Simulation summary

| Formula | Symmetry | Case | Functional | Remark | Result | observed |
|---|---|---|---|---|---|---|
| Si5C | P3m1 | - | Tersoff (force field) | without LO-TO splitting | highest Γ-point phonon frequency 837 1/cm | - |
| tetragonal MgAg2SiS4 | I-4 | - | r²SCAN | - | atomic volume 22 Å^3/atom | - |
| trigonal Mo4W5 | P-3m1 | +4.5% shear deformation between [1-100] and [0001] | GGA-PBEsol | without LO-TO splitting | highest Γ-point phonon frequency 263 1/cm | - |
| rhombohedral RaSrSe2 | R-3m | - | optB88-vdW | - | harmonic mean of the directional hole effective masses 0.449 m0 | - |
| orthorhombic Nb3Cu2AuZn6 | Cmmm | - | HSE | - | calculated VBM–CBM gap 0.0 eV | - |
| monoclinic YScIn2N4 | P2/m | - | GGA-PBEsol | without LO-TO splitting | highest Γ-point phonon frequency 593 1/cm | - |
| cubic Mg4P6Sb12S | I-43m | - | DFT-LDA | doubtful: it includes the strain energy of another functional's geometry | ΔH_f 0.2 eV atom⁻¹ | - |
| hexagonal VFeBi | P6_3/mmc | - | GGA-PBEsol | - | density of states within about 0.2 eV of the Fermi energy 1.381 states/eV per atom; G_H 34.93 GPa; VRH Young's modulus 96.75 GPa; elastic constant C11 215.9 GPa; elastic constant C12 157.1 GPa; elastic constant C13 66.61 GPa | - |
| tetragonal Y2PdN2 | I4/mmm | - | OFR2 | - | density of states within about 0.2 eV of the Fermi energy 0.051 states/eV per atom | - |
| monoclinic Fe6Co4NiPd | C2/m | - | HSE12s | doubtful: the cell isn't fully relaxed | net magnetic moment μ 2.4 Bohr magnetons per atom | - |
| rhombohedral ZnAlAsSe | R3m | - | DFT-LDA | - | atomic volume 22 Å^3/atom | - |
| orthorhombic tin | Fmmm | - | r²SCAN | - | atomic volume 27 Å^3/atom | Sn (I41/amd): volume 27.05 Å³/atom (diffraction) |
| tetragonal In2BP3 | I-4m2 | - | mBJ | - | harmonic mean of the directional hole effective masses 0.273 m0 | - |
| hexagonal TaTiGe | P-62m | - | BLYP | doubtful: the average over energy may be far from the value at the Fermi level itself, and can even change the other way | density of states within about 0.2 eV of the Fermi energy 0.801 states/eV per atom | - |
| rhombohedral Ta2CoNi3 | R-3m | - | r²SCAN | - | atomic volume 13 Å^3/atom | - |
| orthorhombic KBa2BiO5 | Immm | - | GAM | - | ⟨ε_∞⟩ 4.106; static refractive index n(0) averaged over directions 2.026 | - |
| NaBaP | P4/nmm | - | GGA-PBEsol | - | bulk modulus B 35 GPa | - |
| orthorhombic Pt2Rh3Au4 | Fmm2 | - | r²SCAN | - | net magnetic moment μ 0.4 Bohr magnetons per atom | - |
| tetragonal ZnMg2 | I4/mcm | - | HSE12s+SOC | - | atomic volume 20 Å^3/atom | - |
| monoclinic Cs2Ga2SeTe3 | C2 | - | r2SCAN+D3(BJ)+SOC | - | calculated lowest direct bandgap 1.688 eV | - |
| trigonal MgCuInSn | P3m1 | - | HSE | - | lowest optical-branch frequency at the BZ center (negative for an imaginary mode) 83.21 1/cm | - |
| tetragonal La2AsS | P4/mmm | - | PET-OMAD-S (machine-learned potential) | - | elastic constant C44 8.95 GPa; Poisson's ratio (Hill) 0.355; isotropic aggregate V_P 4.176 km/s; transverse sound velocity v_t of the polycrystalline aggregate 1.982 km/s; elastic Debye temperature θ_D 221.7 K | - |
| orthorhombic lanthanum tantalate | - | (010) biaxial strain, ε = -2.4% | HSE | - | calculated VBM–CBM gap 5.1 eV | - |
| cubic HfRuCoGa | F-43m | - | MACE-MPA-0 (machine-learned potential) | - | atomic volume 15 Å^3/atom | - |